1. BiSbSeTe2, neutral Te vacancy (next to 2 Bi and 1 Sb) in a sheet, 20-atom cell, from the pure elements: PET-OMat-S (machine-learned potential) E_f 1.42 eV
2. Ga4AlSb5 [Imm2]: PBE (remark: without LO-TO splitting) highest Γ-point phonon frequency 304 1/cm
3. HfMoP2 [Imm2], (010) surface, 5.1 Å film: PBE nearest-neighbor distance averaged over all atoms 2.446 angstrom, slab thickness d between the centres of the outermost atoms 3.465 angstrom, smallest interatomic separation 2.396 angstrom
4. ordered K0.8Na0.2Cl [C2/m], (100) face, 6.4 Å film: LDA electron affinity (EA) 1.55 eV
5. WTaN2 [Pmn21], (100) face, 6.1 Å film: WC workfunction 3.93 eV
6. Ti2Sn2S7Se [Cm], sheet, 2 layers: PBE+D3(BJ) nearest-neighbor distance averaged over all atoms 2.472 angstrom, thickness t measured between outermost atomic centres 8.787 angstrom, average spacing between adjacent layers 5.744 angstrom
7. trigonal Te: PBE+D3(BJ) computed HOMO-LUMO gap 0.075 eV
8. skippenite (Bi2Se2Te) [R-3m], ultrathin sheet, 2 layers: PET-OMat-S+D3(BJ) (machine-learned potential) cleavage energy 0.35 J m⁻²
9. Sc2YN3 [P-3m1], (10-10) face, 8.5 Å film: PBE workfunction 3.68 eV
10. AlGaO3 [R32], Zn_Al, 25% Zn: B3LYP computed widest DOS gap near the Fermi level EF 4.720 eV, computed HOMO-LUMO gap 0.000 eV, net spin magnetisation per cell 1 μ_B, highest spin magnetic moment among all atomic sites 0.142 μ_B [expt.: AlGaO3 (alloy, R-3c): band gap 6.45 eV (film, XPS energy-loss onset)]
11. Bi2O2Se [I4/mmm]: MACE-MPA-0 (machine-learned potential) average volume per atom 19.1 Å³ per atom [expt.: volume 18.49 Å³/atom (diffraction)]
12. PbSiGe2 [P3m1]: MACE-MPA-0 (machine-learned potential) average volume per atom 26.9 Å³ per atom
13. HfZrN2 [P4/mmm]: PBEsol average volume per atom 11.6 Å³ per atom
14. MgZn2In2O6 [R3m]: BLYP+D3 computed widest DOS gap near the Fermi level EF 0.947 eV, computed HOMO-LUMO gap 0.947 eV
15. NiPtGe2 [Pmc21], (010) face, 6.0 Å film: PBEsol workfunction 4.79 eV
16. Heusler InCo2Fe [Fm-3m], (110) face, 8.3 Å film: PBEsol N(E) within ~0.2 eV of EF 0.911 states/eV per atom, spin polarisation of the electronic states near the Fermi level -43.34 %, highest spin magnetic moment among all atomic sites 2.748 μ_B
17. AlYO3 [R32], neutral H_i, 40-atom cell: PBE net spin magnetisation per cell 1 μ_B, highest spin magnetic moment among all atomic sites 0.081 μ_B
18. Pb3Sn2SSe4 [R3m]: MACE-MPA-0 (machine-learned potential) incompressibility 45 GPa
19. NiPtSi [I-4m2]: SevenNet-0 (machine-learned potential) lowest optical-branch frequency at the BZ center (negative for an imaginary mode) 187.3 1/cm
20. Pb2SO, ultrathin sheet: WC ionization energy 4.18 eV
21. ordered Zn0.5Cd0.5S [P-4m2]: Stillinger-Weber (force field) VRH shear modulus G 33.38 GPa, polycrystalline Young's modulus (Hill) 86.98 GPa, energy of mixing ΔE_mix (reference states: CdS and ZnS, both in space group F-43m) 18.29 meV/atom, νH 0.303, longitudinal wave velocity of the polycrystalline aggregate 5.104 km s⁻¹, transverse elastic wave velocity in the polycrystal 2.714 km s⁻¹
22. MnCdTe2 [P-3m1]: PBE (remark: not the ground state) N(E) within ~0.2 eV of EF 0.307 states/eV per atom, mean Fermi speed 3.630 10⁵ m/s, spin polarisation of the electronic states near the Fermi level 12.17 %, highest spin magnetic moment among all atomic sites 4.207 μ_B
23. NiCu2Li [P4/mmm], Ga substituting for Li, 1 in 8: PBEsol N(E) within ~0.4 eV of EF 0.400 states/eV per atom
24. Zr2CS MAX phase, neutral S_i, 32-atom cell: r²SCAN maximum atomic displacement in the host lattice 1.378 angstrom
25. 2H-WSSe, Re_W, 1 in 8: r2SCAN0 computed widest DOS gap near the Fermi level EF 0.766 eV, computed HOMO-LUMO gap 0.000 eV [expt.: WSSe (P3m1): optical gap 1.9 eV (film, 1 layer, 0 K, photoluminescence)]
26. InGaO3 [Cm], neutral In vacancy (6-fold site), 30-atom cell: PBEsol mean outward displacement of first-shell atoms from the defect site 0.210 angstrom, maximum atomic displacement in the host lattice 0.750 angstrom
27. AuBr [P42/ncm], sheet, 1 layer: MS2 computed lowest direct band-gap energy E_dir 2.211 eV
28. PbSn3Cs4I12 [Pm]: PET-OMat-S (machine-learned potential) VRH shear modulus G 4.56 GPa, polycrystalline Young's modulus (Hill) 11.79 GPa, maximum zone-centre vibrational frequency of the computational cell 128.2 1/cm, energy of mixing ΔE_mix (reference states: CsPbI3 and CsSnI3, both in space group Pnma) 0.097 meV/atom, νH 0.292, longitudinal wave velocity of the polycrystalline aggregate 1.846 km s⁻¹
29. AgP2 [P21/c], (001) face, 10.7 Å film: PBEsol nearest-neighbor distance averaged over all atoms 2.256 angstrom, slab thickness d between the centres of the outermost atoms 9.569 angstrom, smallest interatomic separation 2.107 angstrom
30. GaAlInN3 [Cc]: PBEsol incompressibility 174 GPa
31. BaCO3 [C2/m], (100) face, 13.5 Å film: PBE electron affinity (EA) 1.37 eV
32. MoW2N3 [P-6m2], neutral V_N (next to 6 W), 24-atom cell: PBE N(E) within ~0.4 eV of EF 0.492 states/eV per atom